Calculated properties

With HSE06, we obtain for ScInS3 (Cmc21) a cell volume per atom of 25 Å^3/atom.

With r2SCAN, we obtain for rock-salt GeSe (Fm-3m, No. 225) a cell volume per atom of 22 Å^3/atom. In the lab, GeSe (Pnma) shows a volume of 22.91 Å³/atom (diffraction).

Calculations on BaTa2O6 (P-31m, No. 162) with r2SCAN+rVV10 yield a cell volume per atom of 15 Å^3/atom.

With r2SCAN, we obtain for SrAuO2 (C2/m, No. 12) a cell volume per atom of 16 Å^3/atom.

Calculations on CoTe2 (P-3m1, No. 164) with r2SCAN+rVV10 yield a cell volume per atom of 23 Å^3/atom. In experiments on CoTe2 (Pnnm), the volume is 21.60 Å³/atom (diffraction).

With r2SCAN+rVV10, we obtain for Co7Pt3 (C2/m) a cell volume per atom of 12 Å^3/atom.

Calculations on Sr6Ca2Co5Fe3O24 (P2) with r2SCAN yield a cell volume per atom of 11 Å^3/atom.

Calculations on Ba2MnSi2O7 (P-421m, No. 113) with HSE06 yield a cell volume per atom of 16 Å^3/atom.

With r2SCAN, we obtain for Ag2BeSiTe4 (I-42m, No. 121) (spin-paired calculation) a cell volume per atom of 28 Å^3/atom.

Calculations on BiCuOS (P4/nmm, No. 129) with r2SCAN+rVV10 yield a cell volume per atom of 16 Å^3/atom.

Calculations on Ag8Al7NbO16 (P-3m1, No. 164) with r2SCAN yield a cell volume per atom of 12 Å^3/atom.

With r2SCAN+U, we obtain for Mg24Ni7PdO32 (Pm-3m, No. 221) a cell volume per atom of 9 Å^3/atom.

With r2SCAN, we obtain for CuCd2InS4 (I-42m) a cell volume per atom of 23 Å^3/atom.

Calculations on AgSi15C16 (Cm) with r2SCAN yield a cell volume per atom of 11 Å^3/atom.

With r2SCAN+rVV10, we obtain for BiSbS3 (Pnma, No. 62) a cell volume per atom of 25 Å^3/atom.

With r2SCAN, we obtain for Sc2Pt4Al3 (Cmce, No. 64) a cell volume per atom of 17 Å^3/atom.